Computed values

crystal & space group & case & functional & remark & result & experiment \\
\hline
FeCuSi & Cmcm & - & SevenNet-l3i5 (machine-learned potential) & - & K$_0$ 116 GPa & - \\
TlPdF3 & Pm-3m & - & RPA@r2SCAN & - & formation enthalpy -1.45 eV atom⁻¹ & - \\
Li$_2$MgSiS$_4$ & I-4 & - & HSE06 hybrid DFT & - & average volume per atom 20.2 Å^3/atom & - \\
Sr$_3$Ga$_2$SnGe & Imm2 & - & PET-OMat-S (machine-learned potential) & without LO-TO splitting & ω$_{max}$(Γ) 236 cm^-1 & - \\
ordered MnAl$_{1.5}$Ga$_{1.5}$ & C222 & under biaxial strain of -2.4% in the (001) plane & PET-OMat-S (machine-learned potential) & - & average volume per atom 13.8 Å^3/atom & - \\
ScInCS & P2/m & +1.5% [001] uniaxial strain, lateral dimensions fixed & r2SCAN meta-GGA & - & average DOS within approximately ±0.2 eV of the Fermi level 0.122 states/eV per atom; ΔE vs. the undeformed cell 2.394 meV per atom; longitudinal stress in uniaxial tension (+) or compression (−) 3.201 GPa & - \\
LaScO$_3$ & Imma & - & MACE-MPA-0 (machine-learned potential) & - & K$_0$ 149 GPa & - \\
C$_{14}$H$_4$S$_{12}$ & P-1 & at 4 GPa & HSE06+D3 & - & calculated E$_g$ (direct) 1.627 eV & - \\
Pb4Sn3S6Se & Cm & at 1 GPa & DFT (PBEsol) & - & average volume per atom 24.8 Å^3/atom & - \\
WVO$_4$ & I4$_1$md & - & DFT (PBEsol) & - & average DOS within approximately ±0.4 eV of the Fermi level 0.421 states/eV per atom & - \\
NiSe$_2$ & P-3m1 & - & r2SCAN+rVV10 & - & calculated band gap 0.00 eV & - \\
K3TaSeTe3 & Cm & Cm order with 44% unlike pairs & DFT (PBEsol) & - & harmonic average of the effective mass of holes over crystal directions 0.782 m₀; ΔE relative to the R3m configuration 3.371 meV per atom & - \\
Co$_6$ZrSi$_4$ & P-6m2 & - & BEEF-vdW & - & average DOS within approximately ±0.4 eV of the Fermi level 0.651 states/eV per atom & - \\
TlPbIBr$_2$ & Cmc2$_1$ & - & PET-OMat-S (machine-learned potential) & - & K$_0$ 15 GPa & - \\
ScVTa2O8 & P2 & -3% biaxial strain in the (001) plane & r2SCAN meta-GGA & - & average volume per atom 11.0 Å^3/atom & - \\
ScRhPtSn & I-4m2 & - & MVS & - & average DOS within approximately ±0.2 eV of the Fermi level 0.360 states/eV per atom; ⟨v$_F$⟩ 3.249 10⁵ m/s & - \\
A15 V$_3$Ir & Pm-3n & under biaxial strain of +1.2% in the (110) plane & DFT (PBEsol) & - & average volume per atom 13.5 Å^3/atom & unstrained V3Ir (Pm-3n): volume 13.70 Å³/atom (diffraction) \\
MoAu$_5$ & P2/m & under biaxial strain of -0.8% in the (001) plane & HISS & - & total magnetic moment per atom 0.00 μB/atom & - \\
CeY3Rh4P4 & C2 & +2% biaxial strain in the (001) plane & HSE06 hybrid DFT & doubtful: the average over energy may be far from the value at the Fermi level itself, and can even change the other way & average DOS within approximately ±0.4 eV of the Fermi level 0.423 states/eV per atom & - \\
TiSnPtS$_6$ & R3 & under biaxial strain of +2% in the (0001) plane & r2SCAN+D3(BJ) & doubtful: the cells may differ in a second way, such as a distortion that only some of them made, so their differences needn't come from the stated change & m$_e$* 1.23 m₀ & - \\
Co$_2$Pt$_2$NiAl$_5$ & Amm2 & - & DFT (PBEsol) & - & longest center-to-vertex distance in the Pt coordination polyhedron 3.040 Å & - \\
LaCoAuGa$_2$ & P4/nmm & - & DFT (PBEsol) & - & average volume per atom 18.4 Å^3/atom & - \\
CdZr$_2$Mo & P4/mmm & - & DFT (PBEsol) & doubtful & ⟨v$_F$⟩ 3.624 10⁵ m/s & - \\
ZrSe$_3$ & Cmcm & -3% equibiaxial strain in (010), other strain components zero & HSE06+D3(BJ) & doubtful & calculated E$_g$ (direct) 0.898 eV & - \\